V2Ni2O7 [No. 12] | r2SCAN+U | volume: 11.8 Å³ per atom; vs measured: V2Ni2O7 (P21/c): volume 11.33 Å³/atom (diffraction)
Y4BiPdSe3 [R3m] | r2SCAN+rVV10, for the best-conducting or the mean polarisation (remark: above a zero of ε1 at 1.83 eV that is too damped to count) | energy of the lowest plasmon for the best-conducting or the mean polarisation: 14.80 eV
Ti3Sc2B10 [No. 191] | r²SCAN | density: 4.16 g/cm³ | energy above competing phases: 8 meV/atom | cohesive energy: 6.63 eV/atom | states at Fermi level: 0.21 per eV per atom
KSbO3 [No. 148], temperature: 300 | HSE | lattice thermal conductivity in its best direction at 300 K by the Boltzmann equation in HSE06: 8.47 W/(m K) | mean lattice thermal conductivity with one isotope of each element at 300 K by the Boltzmann equation in HSE06: 6.47 W/(m K) | share of the heat-carrying phonons' scattering that is by four-phonon collisions at 300 K by the Boltzmann equation in HSE06: 6.4 % | free path beyond which half of the heat is carried at 300 K by the Boltzmann equation in HSE06: 36.1 nm | lattice thermal conductivity along a at 300 K by the Boltzmann equation in HSE06: 8.47 W/(m K) | lattice thermal conductivity along b at 300 K by the Boltzmann equation in HSE06: 8.47 W/(m K)
Be5Ti4Si3 [No. 3] | r²SCAN | phonon-limited resistivity at 300 K along the best direction in r2SCAN, with any correction for spin-orbit coupling: 16.31 μΩ cm
Cu3Mg2TaO6 [C2/m] | r2SCAN+U | magnetic moment: 0.00 μB per atom
Hf16N15 [No. 229] | r²SCAN | magnetic moment: 0.00 μB per atom
ZnMgLi5As3 [No. 186] | r²SCAN | theoretical least direct gap: 1.44 eV
FeCrO3 [R3c], temperature: 300, mass of: Cr, mass: 27.0 | Boltzmann equation in the hybrid HSE06, with Cr's mass set to 27 (remark: without scattering by spins) | lattice thermal conductivity along b at 300 K by the Boltzmann equation in HSE06, with one element's mass changed: 18.55 W/(m K) | lattice thermal conductivity along c at 300 K by the Boltzmann equation in HSE06, with one element's mass changed: 21.00 W/(m K)
BiSb2As [No. 99] | r2SCAN+rVV10 | spin polarisation of the current, negative for the minority spin: 0.00 % | root-mean-square Fermi velocity: 6.98 10⁵ m/s | lowest plasma frequency of any direction: 0.85 eV | resistivity times mean free path: 69.5 10⁻¹⁶ Ω m² | resistivity times mean free path, along the best axis: 49.9 10⁻¹⁶ Ω m² | resistivity times mean free path, along the worst axis: 327.9 10⁻¹⁶ Ω m²
In2Ru3Sb5 [No. 217] | r2SCAN+rVV10 | volume: 20.5 Å³ per atom
CaLi2O2 [No. 164], temperature: 300 | Boltzmann equation in PET-MAD, on a structure that the potential relaxed and DFT didn't | share of the lattice thermal conductivity that is tunnelling between modes at 300 K by the Boltzmann equation in a learned potential: 3.37 % | share of the heat-carrying phonons' scattering that is by four-phonon collisions at 300 K by the Boltzmann equation in a learned potential: 6.7 % | free path beyond which half of the heat is carried at 300 K by the Boltzmann equation in a learned potential: 26.3 nm | lattice thermal conductivity along a at 300 K by the Boltzmann equation in a learned potential: 11.23 W/(m K) | lattice thermal conductivity along b at 300 K by the Boltzmann equation in a learned potential: 11.23 W/(m K) | lattice thermal conductivity along c at 300 K by the Boltzmann equation in a learned potential: 10.04 W/(m K)
W4Re3CN2 [P3m1] | r²SCAN | bulk modulus: 389 GPa
SnGa3LiP4 [No. 186] | HSE | theoretical band gap: 1.77 eV
Na3Li3Fe3(PO4)4 [I213] | r2SCAN+U | lowest optical vibration: 64 cm⁻¹
WCaO4 [No. 63] | r2SCAN0 | formation energy: -2.73 eV per atom; vs measured: WCaO4 (scheelite, I41/a): formation enthalpy -1645.2 kJ/mol (298 K)